Within optPBE-vdW, AlGeO3 (#162) (under 2.5 GPa) is found to have a V/N of 11.8 Å³ per atom.

Within DFT-PBEsol, CsNa2BiBr6 (#146) (+2.4% equibiaxial strain in (0001)) is found to have a calculated smallest direct gap of 3.594 eV.

Ti2SiGe (#47) was studied in hybrid DFT (HSE06), where its N(E) within ~0.2 eV of EF equals 0.337 states/eV per atom and its mean Fermi velocity ⟨vF⟩ equals 4.910 10⁵ m/s.

Within AM05, Ga2Se2Te (#109) (under uniaxial strain of -0.5% in the [001] direction) is found to have a calculated smallest direct gap of 1.760 eV.

Within PET-OMat-S (machine-learned potential), RbScTe2 (#166) (under uniaxial strain of +0.5% in the [1-100] direction) is found to have a V/N of 34.9 Å³ per atom.

Sr4MgAsP7 (#8) was studied in DFT-PBEsol, where its formation energy per atom equals -0.80 eV atom⁻¹.

Within PET-OMat-S (machine-learned potential), Sc3GaN (#221) is found to have a V/N of 16.9 Å³ per atom.

Hf4AgZn (P4/mmm) was studied in hybrid DFT (HSE06), where its calculated VBM–CBM gap equals 0.00 eV.

Within TM, La2PtAg (#123) is found to have a V/N of 25.2 Å³ per atom.

Within DFT (r2SCAN), yttrium orthoscandate (YScO3) (#74) (under 10 GPa) is found to have a unit cell dimension a of 5.486 Å, a lattice constant b of 7.901 Å, a c lattice constant of 5.463 Å, a density of 5.101 g/cm3, an average nearest-neighbour interatomic distance of 2.072 Å and a minimum first-shell distance around Sc of 2.027 Å. Experimentally, YScO3 (perovskite, Pnma) at ambient pressure has a density of 4.931 g/cm³ (from unit-cell volume).

Within MACE-MPA-0 (machine-learned potential), Pb4CdSTe4 (R-3m) (remark: without LO-TO splitting) is found to have a highest optical phonon frequency at Γ of 210 1/cm.

Within DFT-PBEsol, orthorhombic MgGeN2 (Pna21) is found to have a V/N of 11.8 Å³ per atom.

CuIr3 (#65) (under uniaxial strain of -2.4% in the [100] direction) was studied in optB88-vdW, where its V/N equals 14.0 Å³ per atom.

MgZn2O3 (#156) was studied in LDA (VWN), where its calculated VBM–CBM gap equals 1.25 eV. As measured, MgZn2O3 (alloy, P63mc) has a band gap of 3.99 eV (film, optical transmission).

Within rVV10, α-O (C2/m) (at 3 GPa) is found to have a lowest ω_opt(Γ) (< 0 if imaginary) of 176.7 1/cm.

Within DFT-PBEsol, La4GePTe2 (P2/m) is found to have a formation energy per atom of -1.47 eV atom⁻¹.